Computed values

orthorhombic Ga₆PAs₃Sb₂ in Pmm2, No. 25; PBEsol+D3; volume 24.1 Å³/atom
tetragonal KLaTi₂O₆ in P4/mmm, No. 123, shear strain of +3.6% between the [100] and [001] directions; DFT-LDA; energy relative to the unstrained cell 5.059 meV/atom; shear stress 3.874 GPa
rhombohedral In₆WO₁₂ in R-3, No. 148, ε = +1% along [1-100], all other strain components zero; r2SCAN meta-GGA; energy relative to the unstrained cell 0.758 meV/atom; uniaxial stress, positive in tension 2.465 GPa
WMo in Cmmm, -1% biaxial strain in the (001) plane; EAM (force field); volume 15.6 Å³/atom
GaAlSb2 in P3m1; DFT-LDA (remark: doubtful: the gap is so narrow that the bands may be crossed or inverted); theoretical smallest direct gap 0.069 eV
hcp Li in P63/mmc, +2.4% biaxial strain in the (11-20) plane; GGA-PBEsol; lattice constant a 3.102 Å; lattice constant c 5.108 Å; density 0.553 g/cm³; mean distance to the nearest neighbour 3.007 Å; shortest distance from Li to its first shell of neighbours 3.007 Å; longest distance from Li to its first shell of neighbours 3.125 Å [measured: unstrained Li (hcp, P63/mmc): density = 0.544 g/cm³ (78 K, X-ray diffraction); unstrained Li (β (A3, hcp), P63/mmc): a = 3.111 Å (below 78 K)]
orthorhombic W₂MoSi₆ in C222, No. 21, +0.5% equibiaxial strain in (001); rev-vdW-DF2; energy relative to the unstrained cell 0.800 meV/atom; mean in-plane stress, positive in tension 1.982 GPa
2H-WSe₂, -1.5% equibiaxial strain in (0001); PBE+D3(BJ); lattice constant a 3.231 Å; lattice constant c 12.87 Å; density 9.755 g/cm³; mean distance to the nearest neighbour 2.528 Å; shortest distance from Se to its first shell of neighbours 2.528 Å; longest distance from Se to its first shell of neighbours 2.528 Å [measured: unstrained WSe2 (P63/mmc): a = 3.28 Å; unstrained WSe2 (hexagonal, P63/mmc): density = 9.2 g/cm³ (298 K)]
orthorhombic HfZr₂SnO₈ in C222, No. 21; r2SCAN meta-GGA; density 5.960 g/cm³; mean distance to the nearest neighbour 2.061 Å; lattice constant a 5.639 Å; lattice constant b 10.65 Å; lattice constant c 5.638 Å; mean distance from the Sn site to its 6 nearest neighbours 2.071 Å
InAlPAs in R3m; DFT-LDA; formation energy -0.37 eV/atom
TaWSe4 in P-6m2; rev-vdW-DF2; density of states within about 0.2 eV of the Fermi level 0.436 states/eV per atom
monoclinic ScInN₂ in Cm, No. 8; GGA-PBEsol; electron effective mass 0.47 m_e
tetragonal FeSb₂ in I4/mcm, No. 140; optB86b-vdW; density of states within about 0.2 eV of the Fermi level 0.851 states/eV per atom; largest spin moment on one atom 1.321 μB
RhAl3Cu2 in P4mm, at 1.5 GPa; SCAN; density of states within about 0.2 eV of the Fermi level 0.346 states/eV per atom
tetragonal SrTiO₃ in P4/mbm, No. 127; GGA-PBEsol; theoretical smallest direct gap 1.940 eV [measured: SrTiO3 (cubic perovskite): smallest direct gap = 3.75 eV (298 K, Gamma-Gamma)]
CrAsS₄, 2D sheet; r2SCAN meta-GGA (remark: not the ground state); lattice constant a 7.293 Å; lattice constant b 11.30 Å; mean distance to the nearest neighbour 2.213 Å; height between the outermost atoms 3.667 Å; shortest distance from S to its first shell of neighbours 2.145 Å; longest distance from S to its first shell of neighbours 2.459 Å
GaS in P-6m2, on the lattice of GaSe; HSE06@PBE; theoretical smallest direct gap 1.596 eV [measured: unstrained GaS (hexagonal layered, P63/mmc): smallest direct gap = 3.1 eV]
cubic Co in Fd-3m, No. 227; DFT-LDA; largest spin moment on one atom 1.648 μB; energy relative to the hcp structure 256.4 meV/atom [measured: Co (P63/mmc): ordered moment = 1.72 μB (for Co, 0 K, neutron diffraction)]
trigonal IrTe₂, (11-20) biaxial strain, ε_∥ = +1.5%, ε_⊥ = 0; rev-vdW-DF2; density of states within about 0.2 eV of the Fermi level 0.685 states/eV per atom; mean Fermi velocity 4.695 10⁵ m/s; energy relative to the unstrained cell 4.156 meV/atom; mean in-plane stress, positive in tension 1.619 GPa
KAsO2 in R-3m; MACE-MPA-0 (machine-learned potential); elastic constant C44 37.44 GPa; Poisson's ratio (Hill average) 0.260; longitudinal speed of sound in a polycrystal 5.827 km/s; transverse speed of sound in a polycrystal 3.320 km/s; elastic Debye temperature 448.5 K
orthorhombic CSiO₄ in F222, No. 22; GGA-PBE; theoretical smallest direct gap 6.280 eV
In4TeSeS2 in P3m1; GW (G0W0 from PBE); theoretical smallest direct gap 0.780 eV
orthorhombic Ag2SO4 in Fddd, -3% biaxial strain in the (100) plane; GGA-PBEsol; volume 13.4 Å³/atom [measured: unstrained Ag2SO4 (Fddd): volume = 13.40 Å³/atom (diffraction)]
Ga2AlSbAs2 in Cm, +1% biaxial strain in the (001) plane; r2SCAN meta-GGA; electron effective mass 0.07 m_e